Simulation summary

Within GGA-PBEsol, YScFe4 (F-43m) (-0.5% equibiaxial strain in (001)) is found to have a mean atomic volume of 14.1 Å³ per atom. ordered W0.75Mo0.25Te2 (Pmm2) was studied in GLLB-SC, where its reciprocal of the direction-averaged inverse hole effective mass equals 0.498 m0. LiCrF4 (I4_1/amd) was studied in GGA-PBE, where its net magnetic moment μ equals 0.50 Bohr magnetons per atom. hcp Nb (P6_3/mmc) was studied in r2SCAN meta-GGA, where its average DOS within approximately ±0.2 eV of the Fermi level equals 1.321 states/eV per atom and its Fermi-surface average of vF equals 4.855 10⁵ m/s. Within GGA-PBE, LiNbO3-type ZnTiO3 (R3c) (+1.5% uniaxial strain along [1-100]) is found to have a lattice constant a of 5.190 angstrom, a c-axis length of 13.90 angstrom, a ρ_calc of 5.010 g/cm³, a mean nearest-neighbour distance of 1.900 angstrom, a min. Ti–1NN distance of 1.859 angstrom and a longest Ti–X distance (X = first-shell neighbor) of 1.882 angstrom. Measurements on unstrained ZnTiO3 (R3c) find a = 5.095, c = 13.718 Å (powder X-ray diffraction). Measurements on unstrained ZnTiO3 (R-3) find a density of 5.16 g/cm³. Within PET-OMAD-S (machine-learned potential), ZnPbSTe (R3m) is found to have an arithmetic mean of the Voigt and Reuss shear moduli of 13.82 GPa, an aggregate Young's modulus Y (VRH) of 38.31 GPa, an elastic stiffness constant C11 of 76.83 GPa, an elastic stiffness constant C12 of 50.43 GPa, an elastic stiffness constant C13 of 47.21 GPa and an elastic stiffness constant C33 of 64.95 GPa. TaNbO5 (Pm) was studied in r2SCAN meta-GGA, where its mean atomic volume equals 13.8 Å³ per atom. Ge was studied in RPBE (remark: without LO-TO splitting), where its highest-frequency Γ mode without LO–TO splitting equals 268 cm⁻¹. As measured, Ge (Fd-3m) has a highest zone-centre phonon of 301 cm⁻¹ (Raman spectroscopy). WHfCSi (R3m) was studied in r2SCAN meta-GGA, where its Fermi-surface average of vF equals 3.729 10⁵ m/s. In2Te3 (C2/m) was studied in PET-OMat-S (machine-learned potential) (remark: doubtful: it includes the strain energy of another functional's geometry), where its ΔHf equals -0.21 eV atom⁻¹. In the lab, In2Te3 (F-43m) shows a formation enthalpy of -191.7 kJ/mol, or -0.3974 eV/atom. Within GGA-PBEsol, LiCuS (F-43m) (12 GPa) is found to have a lattice constant a of 5.270 angstrom, a ρ_calc of 4.653 g/cm³, a mean nearest-neighbour distance of 2.282 angstrom, a min. Cu–1NN distance of 2.282 angstrom, a longest Cu–X distance (X = first-shell neighbor) of 2.282 angstrom and a ΔV/V of -11.20 %. double perovskite Cs2AgInF6 was studied in r2SCAN meta-GGA, where its mean atomic volume equals 18.6 Å³ per atom. Within r2SCAN meta-GGA, InAl2As2Sb (Imm2) is found to have a reciprocal of the direction-averaged inverse hole effective mass of 0.178 m0. Within MACE-MPA-0 (machine-learned potential), ordered Sn0.5Ge0.5Si2N4 (Pm) is found to have a Debye temperature from elastic wave velocities of 626.1 K. HfWO5 (Pm) (+1.2% shear, axes [010] and [001]) was studied in GGA-PBEsol, where its reciprocal of the direction-averaged inverse hole effective mass equals 2.157 m0, its elastic strain energy equals 0.244 meV/atom and its shear stress equals 0.543 GPa. cubic perovskite CsPbBr3 was studied in WC, where its theoretical minimum vertical band gap equals 1.435 eV. Within PET-MAD-S 1.6+D3(BJ) (machine-learned potential), In2AlSb3 (P3m1) (remark: without LO-TO splitting) is found to have a highest-frequency Γ mode without LO–TO splitting of 313 cm⁻¹. ZrS2 (P4_2/nmc) was studied in DFT-LDA (remark: doubtful: it includes the strain energy of another functional's geometry), where its total-energy difference E − E_P21/c equals 171.3 meV/atom. Within GGA-PBEsol, TaNbMo2 (P2/m) is found to have a bulk modulus K of 238 GPa. Fe2RuPd2Ni3 (Pmm2) was studied in LAK, where its theoretical E_gap equals 0.00 eV. cubic SrNbO3 (under uniaxial strain of +2.4% in the [111] direction, other dimensions fixed) was studied in GGA-PBEsol, where its mean nearest-neighbour distance equals 2.189 angstrom, its min. O–1NN distance equals 2.025 angstrom and its longest O–X distance (X = first-shell neighbor) equals 2.025 angstrom. Within vdW-DF, Cd2SSe (R-3m) is found to have a minimum optical phonon frequency ω_min at the Γ point (imaginary modes negative) of -56.80 cm⁻¹. Fe2PtNi9 (P4/mmm) (+2% biaxial strain in the (001) plane) was studied in GGA-PBEsol, where its mean atomic volume equals 11.1 Å³ per atom. InAl2As3 (P3m1) was studied in PET-OMAD-S (machine-learned potential), where its elastic stiffness constant C44 equals 26.48 GPa, its ν (Hill average) equals 0.288, its empirically estimated Vickers hardness equals 4.617 GPa, its polycrystalline P-wave velocity equals 4.819 km s⁻¹, its polycrystalline shear wave velocity equals 2.628 km s⁻¹ and its Debye temperature from elastic wave velocities equals 300.1 K.